Ba2Nb5O9 (P4/mmm): theory against experiment

Volume
- calculated, DFT-HSE06: 13.2 Å³/atom
- calculated, DFT-r2SCAN: 13.37 Å³/atom
- calculated, r²SCAN+D3(BJ)+SOC: 13.24 Å³/atom
- calculated, PET-OMat-S (machine-learned potential): 13.86 Å³/atom
- calculated, r²SCAN+rVV10: 13.26 Å³/atom
- calculated, DFT-PBEsol: 13.11 Å³/atom
- calculated, SevenNet-l3i5 (machine-learned potential): 13.86 Å³/atom
- calculated, DFT-PBE: 13.57 Å³/atom
- calculated, r²SCAN+SOC: 13.37 Å³/atom
- lab: 13.29 Å³/atom (diffraction)
- lab: 13.29 Å³/atom (diffraction)

Lattice constant c
- calculated, DFT-PBEsol: 12.17 Å
- calculated, DFT-r2SCAN: 12.24 Å
- lab: 12.228 Å (diffraction)
- lab: 12.226 Å (diffraction)
- lab: 12.24 Å (X-ray diffraction)

Lattice constant a
- calculated, DFT-PBEsol: 4.151 Å
- calculated, DFT-r2SCAN: 4.179 Å
- lab: 4.171 Å (diffraction)
- lab: 4.172 Å (X-ray diffraction)